Calculated properties

formula, space group, system, theory, remark, result, experiment
rhombohedral BaSc₂TiO₆, "R32, #155", at 10 GPa, PBEsol, -, volume 12.1 Å³ per atom, -
orthorhombic CoCuGa₂, "Pmn2₁, #31", -, PBE, -, density 8.154 g/cm³; mean distance to the nearest neighbour 2.511 Å; lattice constant a 4.083 Å; lattice constant b 5.133 Å; lattice constant c 5.089 Å; mean distance from the Ga site to its 6 nearest neighbours 2.534 Å, -
orthorhombic Ta₂VAl₉, "Fmmm, #69", -, PBE, -, density of states within about 0.4 eV of the Fermi level 0.237 states/eV per atom, -
trigonal zinc silicon nitride, "P3m1, #156", -, LDA, without LO-TO splitting, top optical phonon 1026 cm⁻¹, -
rhombohedral Fe₃AlO₆, "R3, #146", -, PBE, -, energy of formation -1.67 eV per atom, -
NiMn2SnO6, R3, +3% biaxial strain in the (0001) plane, PBE, -, volume 11.1 Å³ per atom, -
tetragonal iron trigallide, "P4₂/mnm, #136", biaxially strained by +1.2% in the (001) plane, r2SCAN, -, calculated band gap 0.57 eV, -
orthorhombic GaBN₂, "Pmm2, #25", at 3 GPa, rev-vdW-DF2, -, volume 10.6 Å³ per atom, -
cubic Ta₃MnAl₂B, "Fd3̄m, #227", -, PBE, -, energy of formation -0.45 eV per atom, -
tetragonal thallium indium sulfide, "I4/mcm, #140", using the TlInSe₂ cell parameters, LDA, -, calculated smallest direct gap 0.909 eV, "unstrained TlInS2 (monoclinic layered, C2/c): smallest direct gap = 2.28 eV (300 K, optical measurements)"
cubic MoNi₂Al, "Fm3̄m, #225", -, PBE, -, bulk modulus 197 GPa, -
hexagonal Ga₂AlN₃, "P6₃mc, #186", -, HSE06@PBE, -, calculated smallest direct gap 3.593 eV, "Ga2AlN3 (alloy, P63mc): band gap = 4.09 eV (film, photoluminescence peak)"